Computed values

compound; space group; experiment; functional; result
NiSi3 (nickel silicide); R-3m; -; r2SCAN meta-GGA; mean formation energy of a set of vacancies 1.66 eV
NaSr3SnSe3 (sodium strontium tin selenide); I-43m; -; r2SCAN meta-GGA; total magnetic moment per atom 0.00 Bohr magnetons per atom
cadmium diarsenide; I4122; band gap = 1.0 eV (tetragonal), density = 5.88 g/cm³ (tetragonal); HSE06+D3; "theoretical lowest direct bandgap 1.52 eV; theoretical E_g (with SOC) 0.93 eV; ρ_calc 6.08 g cm⁻³; formation energy with respect to competing phases -7 meV atom⁻¹"
CaHfN2 (calcium hafnium nitride); I41/amd; -; r2SCAN meta-GGA; "ρ_calc 7.97 g cm⁻³; formation energy with respect to competing phases 114 meV atom⁻¹; atomization energy per atom 6.24 eV/atom"
WBiSbO6; Pca21; -; r2SCAN meta-GGA; formation energy per atom -1.83 eV/atom
smithsonite (ZnCO3); R-3c; volume = 9.39 Å³/atom (diffraction); r2SCAN+rVV10; volume 9.2 A^3/atom
NpZrC2 (neptunium zirconium carbide); R-3m; -; r2SCAN meta-GGA; total magnetic moment per atom 0.00 Bohr magnetons per atom
(02-21) nickel orthovanadate surface; R-3m; -; r2SCAN meta-GGA; surface energy per unit area 1.09 J/m2